At the HISS+SOC level, In1 Se4 Ta1 (P2/c) shows a volume per atom of 24.6 Å³ per atom.
According to M06-SX, Ga1 Sb1 (biaxially strained by -2% in the (001) plane) has a volume per atom of 27.9 Å³ per atom.
At the DFT (r2SCAN) level, Mg3 N1 Zn1 (Pm-3m) shows a volume per atom of 15.4 Å³ per atom.
According to r²SCAN+rVV10, Al1 Si1 Te1 (R-3m) has a volume per atom of 27.1 Å³ per atom.
According to DFT (r2SCAN), CuScCl4 (I-4) has a volume per atom of 26.8 Å³ per atom.
At the r²SCAN-L level, Ag1 In1 La1 Sr1 (F-43m) shows a volume per atom of 30.6 Å³ per atom.
According to DFT (PBEsol), Al2 As1 B1 P2 (I-4m2) has a volume per atom of 17.9 Å³ per atom.
According to hybrid DFT (HSE06), Ge1 Ti2 Zn1 (P4/mmm) has a volume per atom of 15.2 Å³ per atom.
At the hybrid DFT (HSE06) level, H6 Pd1 Pt1 (R-3) shows a volume per atom of 8.7 Å³ per atom.
At the DFT (r2SCAN) level, Rh3 Sc2 Ti1 (P4/mmm) shows a volume per atom of 16.0 Å³ per atom.
At the PET-OMat-S (machine-learned potential) level, Se1 Zn1 ([110] axis strained uniaxially by +1%) shows a volume per atom of 23.7 Å³ per atom. As measured, unstrained Se1 Zn1 (F-43m) has a volume of 22.55 Å³/atom (diffraction).
According to DFT (PBEsol), Sc5Co4Cu (P4/mmm) has a volume per atom of 14.9 Å³ per atom.
According to TM, Mo2 Ni1 Rh1 (Pmmm) has a volume per atom of 13.7 Å³ per atom.
According to r²SCAN+rVV10, Al3As3Si3SeS2 (P31m) has a volume per atom of 23.1 Å³ per atom.
According to hybrid DFT (HSE06), Ca1 Ge1 O8 Si1 Sr3 (C2) has a volume per atom of 15.1 Å³ per atom.
According to hybrid DFT (HSE06), Al1 As1 Ga2 S2 Se1 (Cm) has a volume per atom of 23.2 Å³ per atom.
At the DFT (r2SCAN) level, In (Cmcm) shows a volume per atom of 26.6 Å³ per atom. In experiments on In (I4/mmm), the volume is 26.02 Å³/atom (diffraction).
At the r²SCAN+D4 level, Ba1 Cu1 La1 Se4 (I4mm) shows a volume per atom of 25.2 Å³ per atom.
At the DFT (r2SCAN) level, Al1 Ga1 P1 Sb1 (P-4m2) (under an applied pressure of 6 GPa) shows a volume per atom of 22.7 Å³ per atom.
According to hybrid DFT (HSE06), PdPt2Sb2 (R-3m) (-1% uniaxial strain along [1-100]) has a volume per atom of 19.7 Å³ per atom.
At the r²SCAN+D3(BJ) level, Nb1 Se2 (R-3m) shows a volume per atom of 22.4 Å³ per atom. Experimentally, Nb1 Se2 (P-6m2) has a volume of 22.24 Å³/atom (diffraction).
According to AM05, TaNiSi (F-43m) has a volume per atom of 14.7 Å³ per atom.
At the EAM (force field) level, L10 PtPd (P4/mmm) shows a volume per atom of 14.7 Å³ per atom.
According to r²SCAN+SOC, Mo1 W3 (Immm) (biaxially strained by +2% in the (010) plane) has a volume per atom of 16.2 Å³ per atom.
According to rigid-ion Morse (force field), alpha-quartz GeO2 has a volume per atom of 16.6 Å³ per atom. In the lab, GeO2 (P3221) shows a volume of 13.54 Å³/atom (298 K, diffraction).
According to DFT (r2SCAN), ferroelectric LiNbO3 (R3c) (-0.5% biaxial strain in the (0001) plane) has a volume per atom of 10.5 Å³ per atom. Measurements on unstrained LiNbO3 (R3c) find a volume of 10.62 Å³/atom (293 K, diffraction).
At the hybrid DFT (HSE06) level, Al1 Ga1 In2 S4 (I-4) shows a volume per atom of 25.1 Å³ per atom.
According to hybrid DFT (HSE06), Ga1 Ir2 Mg1 (P4/mmm) has a volume per atom of 14.0 Å³ per atom.
According to MACE-MPA-0 (machine-learned potential), Cd2 Hg1 S3 Se1 Zn1 (Pmm2) has a volume per atom of 25.8 Å³ per atom.
According to DFT (r2SCAN), La1 O8 Ta2 Y1 (P2) has a volume per atom of 13.1 Å³ per atom.
According to hybrid DFT (HSE06), KCdTlCl6 (P312) has a volume per atom of 31.1 Å³ per atom.
According to SevenNet-0 (machine-learned potential), As2 Ba1 Hf1 O8 (P-3) has a volume per atom of 16.3 Å³ per atom.